r²SCAN gives ZrTa3Si2 (Fmm2) a formation enthalpy of -0.63 eV per atom.
HSE predicts that SrCuCl$_{4}$ (No. 140) (remark: not the ground state; without LO-TO splitting) has a top zone-centre optical mode of 287 1/cm.
PET-OMat-S (machine-learned potential) gives Ca2PtPd (P4/mmm) a mean atomic volume of 21.6 A^3/atom.
OFR2 gives TiRhGe (No. 194) a formation enthalpy of -0.74 eV per atom.
r²SCAN predicts that HfSnO4 (I-4m2) has a mean atomic volume of 13.9 A^3/atom.
r²SCAN predicts that scheelite-type barium tungstate (+2% (001) biaxial strain) has a lowest zone-centre optic mode frequency (negative when imaginary) of 66.54 1/cm, a ⟨ε$_{∞}$⟩ of 3.234, a direction-averaged n(0) of 1.798 and a birefringence (n$_{e}$ − n$_{o}$) of -0.001. Experimentally, unstrained BaWO4 (tetragonal, I41/a) has a refractive index of 1.84 (at 1064 nm).
optB88-vdW predicts that ZrPd$_{2}$Sn (No. 194) has an electronic DOS in a window of about ±0.2 eV centered on the Fermi energy of 0.649 states/eV per atom.
r²SCAN predicts that Ta$_{2}$NbAsP$_{2}$ (No. 38) (-2% uniaxial deformation along [001]) has a mean atomic volume of 16.2 A^3/atom.
AM05 gives Bi2S3 (R-3c) (+1.6% uniaxial strain along [0001]) a strain energy per atom of 0.630 meV/atom and a uniaxial stress (tension positive) of 0.470 GPa.
PET-MAD-S 1.6 (machine-learned potential) gives ordered Hf$_{0.5}$Ti$_{0.5}$Al (No. 123) a lowest zone-centre optic mode frequency (negative when imaginary) of 204.0 1/cm.
revPBE0 gives BeAg2SiTe4 (I-4) a computed E$_{g}$^dir of 2.510 eV.
HSE predicts that K2Li2TiSe4 (C2/m) (remark: without LO-TO splitting) has a top zone-centre optical mode of 443 1/cm.
r²SCAN predicts that TiNi$_{3}$ (No. 69) has a mean atomic volume of 11.5 A^3/atom. When TiNi3 (P63/mmc) is measured, the volume is 11.67 Å³/atom (diffraction).
HSE predicts that Y$_{3}$Ru$_{2}$Ni (No. 123) (remark: doubtful) has an electronic DOS in a window of about ±0.2 eV centered on the Fermi energy of 0.340 states/eV per atom.
GGA-PBEsol gives Ca$_{2}$Zn$_{3}$STe$_{4}$ (No. 160) a C44 of -2.13 GPa.
TPSS predicts that LiLaS$_{2}$ (No. 141) (remark: doubtful: it includes the strain energy of another functional's geometry) has a formation enthalpy of -1.88 eV per atom.